Formula & Space group & System & experiment & Theory & Result \\
\hline
BaZrO3 & I4/mcm & Pt substituting for Zr, 1 in 8 & - & DFT-PBEsol & unit-cell parameter a 5.868 Å; lattice constant c 8.325 Å; mean dopant–neighbour distance over the 6 closest atoms 2.035 Å; change in average atomic volume -1.654 % \\
La$_2$Pd$_2$PAsO$_2$ & P4mm, no. 99 & - & - & DFT-r2SCAN & unit-cell parameter a 4.195 Å; lattice constant c 8.337 Å \\
FePt$_2$Zn & P4/mmm, no. 123 & Mn-for-Fe substitution, 1 in 8 & - & DFT-r2SCAN & unit-cell parameter a 2.805 Å; lattice constant c 7.167 Å; mean dopant–neighbour distance over the 12 closest atoms 2.740 Å; change in average atomic volume 0.466 % \\
TiW2 & Fd-3m & Zr substituting for Ti, 1 in 8 & - & DFT-r2SCAN & unit-cell parameter a 7.473 Å; mean dopant–neighbour distance over the 16 closest atoms 3.149 Å; change in average atomic volume 0.998 % \\
CaAg$_2$In$_5$ & Immm, no. 71 & Zn-for-Ag substitution, 1 in 6 & - & DFT-r2SCAN & unit-cell parameter a 4.352 Å; cell length b 8.209 Å; lattice constant c 10.92 Å; mean dopant–neighbour distance over the 9 closest atoms 2.995 Å; change in average atomic volume -0.203 % \\
Chevrel phase Mo$_6$CdS$_8$ & - & Se-for-S substitution (next to 1 Cd and 3 Mo), 1 in 16 & - & DFT-r2SCAN & unit-cell parameter a 9.423 Å; lattice constant c 10.92 Å; mean dopant–neighbour distance over the 4 closest atoms 2.517 Å; change in average atomic volume 0.777 % \\
Mg$_2$Cd$_4$S$_3$Se$_3$ & P3m1, no. 156 & Br-for-Se substitution (next to 4 Cd), 1 in 12 & - & DFT-r2SCAN & unit-cell parameter a 4.217 Å; lattice constant c 20.67 Å; mean dopant–neighbour distance over the 4 closest atoms 2.864 Å; change in average atomic volume 1.210 % \\
Hf$_5$NbN$_6$ & R32, no. 155 & vanadium-for-Hf substitution (site 2 of 2), 1 in 20 & - & DFT-r2SCAN & unit-cell parameter a 5.373 Å; lattice constant c 16.32 Å; mean dopant–neighbour distance over the 6 closest atoms 2.205 Å; change in average atomic volume -0.986 % \\
Fe$_3$Co$_4$Ni$_5$ & P2/m, no. 10 & - & - & DFT-PBEsol & unit-cell parameter a 4.932 Å; cell length b 3.477 Å; lattice constant c 7.766 Å \\
Zn3S2Se & P3m1 & Bi substituting for Se, 1 in 4 & - & DFT-r2SCAN & unit-cell parameter a 3.885 Å; lattice constant c 9.697 Å; mean dopant–neighbour distance over the 4 closest atoms 2.609 Å; change in average atomic volume 2.687 % \\
Yb4Rh7As6 & Im-3m & - & a = 8.254 Å (diffraction) & DFT-PBEsol & unit-cell parameter a 8.252 Å \\
Al$_3$NP$_2$ & P-4m2, no. 115 & Si-for-P substitution (site 3 of 3), 1 in 16 & - & DFT-r2SCAN & unit-cell parameter a 3.615 Å; lattice constant c 15.23 Å; mean dopant–neighbour distance over the 4 closest atoms 2.397 Å; change in average atomic volume 0.430 % \\
Ba$_4$SbBiO & I4mm, no. 107 & S-for-Sb substitution, 1 in 5 & - & DFT-r2SCAN & unit-cell parameter a 5.242 Å; lattice constant c 18.74 Å; mean dopant–neighbour distance over the 9 closest atoms 3.617 Å; change in average atomic volume -1.611 % \\
Ce3Pt4Ge2Si2 & Immm & - & - & DFT-PBEsol & unit-cell parameter a 3.990 Å; cell length b 4.195 Å; lattice constant c 25.06 Å; theoretical density 11.10 g/cm^3; average nearest-neighbor distance ⟨d$_{NN}$⟩ 2.601 Å; mean Ce–neighbor distance (12 nearest neighbors) 3.161 Å \\
InAlS2 & Ima2 & Zn substituting for Al, 1 in 8 & - & DFT-r2SCAN & unit-cell parameter a 6.881 Å; cell length b 9.042 Å; lattice constant c 6.091 Å; mean dopant–neighbour distance over the 4 closest atoms 2.324 Å; change in average atomic volume -1.138 % \\
beta′-TaRu & - & - & a = 3.155, c = 3.206 Å (diffraction), density = 14.83 g/cm³ (L1_0) & DFT-r2SCAN & unit-cell parameter a 3.051 Å; lattice constant c 3.391 Å; theoretical density 14.84 g/cm^3; average nearest-neighbor distance ⟨d$_{NN}$⟩ 2.744 Å; mean Ta–neighbor distance (14 nearest neighbors) 2.924 Å \\